Simulation summary

We ran DFT (LDA) on the ordered Ta0.5Nb0.5N (11-20) surface in P-6m2 (8.9 Å thick film) (remark: doubtful: it includes the strain energy of another functional's geometry) and found that its surface energy is 3.1 J/m².

We ran MACE-MPA-0 (machine-learned potential) on S substituting for Bi in La4BiSb3 in Pm-3m (1 in 4) and found that its substitution energy is -2.1 eV.

When NbWMo in Fmm2 is calculated with DFT-PBEsol, the density of states within about 0.2 eV of the Fermi level is 0.482 states/eV per atom and the mean Fermi velocity is 8.073 10⁵ m/s.

When the (11-20) surface of NiAs-type ZrTe in P63/mmc (7.5 Å film) is calculated with DFT-PBE, the work function is 3.8 eV.

When the (11-20) surface of SnGeSi4 in P3m1 (8.1 Å film, hydrogen-capped) is calculated with HSE06@PBE, the calculated band gap is 1.8 eV.

We ran SevenNet-0 (machine-learned potential) on the B1 indium(III) nitride (001) surface (7.0 Å thick film) and found that its surface energy is 0.5 J/m².

When AlCl3 (aluminum trichloride) in C2/m is calculated with DFT (LDA), the volume is 21 Å³ per atom. Experiment gives it a volume of 22.09 Å³/atom (diffraction).

When HgInGaTe4 in I-4 is calculated with HSE06@PBE, the calculated band gap is 1.1 eV.